First-principles data

r2SCAN+D4 run on Pt2ThSe4 (I4_1/a) finished: compression modulus = 95 GPa
Boltzmann equation in r2SCAN run on CaPdO3 (Cmcm), temperature: 300 finished: r2SCAN direction-averaged lattice thermal conductivity κL at 300 K = 24.4 W m-1 K-1, lattice contribution to the thermal conductivity along the least conducting axis at 300 K, calculated by solving the BTE with the r²SCAN functional = 12.75 W m-1 K-1, max/min LTC anisotropy at 300 K (DFT-r2SCAN + BTE) = 3.12, r2SCAN BTE mode-averaged phonon linewidth normalized by frequency at 300 K = 0.68 %, r2SCAN BTE coherent share of κ_lat at 300 K = 0.88 %
r2SCAN+rVV10 run on Na4InGa3Bi2Sb14(10-2) surface (Pm) (remark: may be polar) finished: surface formation energy = 0.56 J m-2
DFT-r2SCAN run on La2Hf2O7 pyrochlore, temperature: 300 finished: lattice thermal conductivity along the most conductive direction at 300 K (BTE, r2SCAN) = 2.95 W m-1 K-1, mean κ_lat at 300 K with no phonon–isotope scattering (r2SCAN phonon BTE) = 2.95 W m-1 K-1, four-phonon scattering fraction for heat-carrying modes at 300 K from the Boltzmann transport equation with r2SCAN = 13.6 %, mean free path above which phonons carry half of the heat at 300 K (Boltzmann transport, r²SCAN) = 23.1 nm, aa component of the lattice thermal conductivity tensor at 300 K (BTE with r2SCAN force constants) = 2.95 W m-1 K-1, lattice thermal conductivity along the b axis at 300 K (BTE, r2SCAN) = 2.95 W m-1 K-1
DFT-HSE06 run on Sc2Ti3O9 (Cmc2_1) finished: computed minimum vertical gap between the valence and conduction bands = 4.45 eV
DFT-r2SCAN run on Nb3Be2Si2 (Immm), spin-orbit: if heavy finished: ρ(300 K) for 8 nm × 8 nm wire (r2SCAN, SOC-corrected where applicable) = 33.8 uOhm cm
r2SCAN+U run on alpha-MoO3 (Pnma) finished: average volume per atom = 13.0 Å³/atom [observed: volume 12.68 Å³/atom (diffraction)]
DFT-r2SCAN run on K2NiP2 (Cmcm), temperature: 300 finished: c-axis lattice thermal conductivity at 300 K from the Boltzmann transport equation with r2SCAN = 2.26 W m-1 K-1
DFT-HSE06 run on orthorhombic MgSnN2 finished: a-axis lattice thermal conductivity at 300 K (BTE, HSE06) = 46.19 W m-1 K-1, κ_lat along the b axis at 300 K from the phonon Boltzmann equation in HSE06 = 44.91 W m-1 K-1, phonon thermal conductivity along c at 300 K from Boltzmann transport calculations with the HSE06 hybrid functional = 48.94 W m-1 K-1, κ-weighted median phonon MFP (HSE06, BTE, 300 K) = 409.5 nm, isotropic average of κl at 300 K in the absence of isotopic disorder (HSE06 Boltzmann transport calculation) = 51.37 W m-1 K-1, proportion of heat-carrying phonon scattering due to 4-phonon interactions at 300 K (Peierls-Boltzmann equation, HSE06 hybrid functional) = 2.5 %
DD-r2SCANH with spin-orbit coupling run on Al2GeO5 (Imm2) finished: smallest vertical gap relative to the band gap Eg, both from DD-r2SCANH = 0.00 eV
ensemble Monte Carlo (on r2SCAN's valleys corrected by HSE06) run on Mg2HgZnTe4 (I-4), bands: hse06, direction: fastest, kelvin: 300, field: 100, length: 50 finished: electron v_avg from x = 0 to 50 nm under an applied field of 100 kV/cm = 2.30 10⁷ cm/s, longitudinal electron mobility (∥ E, Monte Carlo) = 580 cm²/(V s)
ensemble Monte Carlo (on r2SCAN's valleys corrected by HSE06) run on tetragonal SiS2 finished: percentage fall in electron velocity from its maximum on doubling the field = 16 %, peak electron drift velocity = 1.27 10⁷ cm/s, field required for 90% of maximum electron velocity = 110 kV/cm, longitudinal electron mobility (∥ E, Monte Carlo) = 210 cm²/(V s), average electron energy at 100 kV/cm = 0.076 eV, electron v_avg from x = 0 to 50 nm under an applied field of 100 kV/cm = 1.04 10⁷ cm/s